Calculated properties

According to HSE06, Cl8Cu2KTe (P-1, no. 2) has a calculated VBM–CBM gap of 0.89 eV.
According to r2SCAN, Ba2EuReO6 (I4/m) has an unsigned quadrupole coupling constant (QCC) of Re of 58.0 MHz and a highest ν_NQR(Re) of 17.4 MHz.
At the r2SCAN level, FeRuV (P-3m1, no. 164) shows a NN V–Ru separation of 2.49 Å and a first-neighbor distance r(Fe–Fe) of 2.53 Å.
According to r2SCAN, Al15Ge4Ni3 (Im-3m, no. 229) has an occupation n_4p per Ge atom of 2.9 and an occupied Ge 4p band center relative to the Fermi level of -3.20 eV.
As measured, LiNaS2Zn (alloy, P-3m1) has a band gap of 3.41 eV (UV-Vis transmission). According to HSE06, LiNaS2Zn (P3m1, no. 156) has a calculated smallest valence-to-conduction band separation at the same k-point of 3.07 eV and a calculated Eg^SOC of 3.05 eV.
According to r2SCAN, Al5InSc2 (Amm2, no. 38) has a first-neighbor distance r(Al–Al) of 2.79 Å, a NN In–Al separation of 2.86 Å and a NN Sc–Al separation of 2.89 Å.
At the r2SCAN level, Li3MnN3Sr (R-3, no. 148) shows a dE_g/dP of -9.5 meV/GPa, a calculated band gap volume deformation potential of 0.82 eV, a calculated derivative of the smallest direct gap with respect to ln V of 0.60 eV, a d ln μ/d ln V of the magnetic moment μ of 0.77 and a hydrostatic bulk modulus of 86.4 GPa.
At the r2SCAN level, InPd4Sn3Y2 (P-4m2, no. 115) shows an electric field gradient Vzz at Y of 2.69 ×10²¹ V/m², an yttrium electric field gradient (EFG) asymmetry parameter of 0.41, an electric field gradient Vzz at In of -6.60 ×10²¹ V/m², an indium electric field gradient (EFG) asymmetry parameter of 0.00, an unsigned quadrupole coupling constant (QCC) of In of 123 MHz and a highest ν_NQR(In) of 20.5 MHz.
At the r2SCAN level, N3Sc2V4Zn3 (C2/c, no. 15) shows a resistivity–mean free path product along the worst axis of 36.1 ×10⁻¹⁶ Ω m².
According to r2SCAN, CoSc2Zr (P4/mmm, no. 123) has a bare plasma frequency ωpl of 2.89 eV, a vF,rms of 3.09 ×10⁵ m/s, a ρ·λ of 19.9 ×10⁻¹⁶ Ω m², a lowest Drude plasma frequency of 1.82 eV, a Drude plasma energy (maximum over directions) of 3.30 eV and a ρ0λ along the best axis of 15.9 ×10⁻¹⁶ Ω m².
According to r2SCAN, Ca2LaMg5 (I4/mmm, no. 139) has a CIELAB lightness of 86, a CIELAB a* of -2, a CIE 1976 b* coordinate of 7 and a CIELAB chroma C* of 8.
At the r2SCAN level, Ag4CaSr3 (Pm, no. 6) shows an average net Bader charge per Sr atom of 1.29 e, an average net Bader charge per Ca atom of 1.34 e and an average net Bader charge per Ag atom of -1.30 e.
At the r2SCAN level, Ga7Ni2Sc3 (Cmmm, no. 65) shows a bare plasma frequency ωpl of 4.21 eV, a vF,rms of 5.04 ×10⁵ m/s, a ρ·λ of 15.0 ×10⁻¹⁶ Ω m², a lowest Drude plasma frequency of 2.80 eV, a Drude plasma energy (maximum over directions) of 4.82 eV and a ρ0λ along the best axis of 12.1 ×10⁻¹⁶ Ω m².
At the r2SCAN+rVV10 level, LaMnInSe3 (Cmcm) shows a cell volume per atom of 28.9 Å^3/atom.
At the r2SCAN level, As2Mn3SiTi3 (P-62m, no. 189) shows an unsigned quadrupole coupling constant (QCC) of As of 16.0 MHz and a highest ν_NQR(As) of 7.98 MHz.
According to r2SCAN, Cu2Pd9Zn (P4/mmm, no. 123) has a partial DOS of Pd 4d states at EF per eV and Pd atom of 1.16, a partial DOS of Cu 3d states at EF per eV and Cu atom of 0.16 and a partial DOS of Zn 3d states at EF per eV and Zn atom of 0.010.
At the r2SCAN+rVV10 level, CdSe (Pm-3n, no. 223) shows a NN Cd–Se separation of 2.66 Å.
At the r2SCAN level, Au4Ge3SbSr2 (P-4m2, no. 115) shows an ε″ (interband, 0.5 eV) of 82, an ε″ (interband, 0.75 eV) of 46, an ε″ (interband, 1 eV) of 27, an ε″ (interband, 1.25 eV) of 19, an ε″ (interband, 1.5 eV) of 15 and an ε″ (interband, 2 eV) of 10.
According to r2SCAN+U+rVV10, Fr2MoCl6 (Fm-3m) has a mean Fr Bader volume of 39.3 Å3, a mean Mo Bader volume of 12.3 Å3 and a mean Cl Bader volume of 30.7 Å3.
At the r2SCAN+U shifted to the HSE06 gap level, LiNiO4Sn (Imma, no. 74) shows a n(0) of 2.12, an electronic dielectric constant of 4.51, a refractive index at 589 nm of 2.37, a double refraction at long wavelengths of 0.233, a refractive-index anisotropy at 589 nm of 0.184 and a lowest photon energy with direct absorption coefficient α_dir ≥ 1 μm⁻¹ of 2.38 eV.
According to r2SCAN+rVV10, CsK2InBr6 (R3) has a me* of 0.93 m_0.
According to r2SCAN, B2Ir5Mg2Ru (P4/mbm, no. 127) has a density of states at the Fermi energy of 0.28 per eV per atom.
At the r2SCAN level, S8V4W (P6_3/mmc, no. 194) shows a spontaneous magnetization of 0.11 T and a spin polarization at EF of -64 %.
According to r2SCAN, AlNaS4Si (Cmcm, no. 63) has an average net Bader charge per Na atom of 0.87 e, an average net Bader charge per Al atom of 2.35 e, an average net Bader charge per Si atom of 2.71 e and an average net Bader charge per S atom of -1.48 e.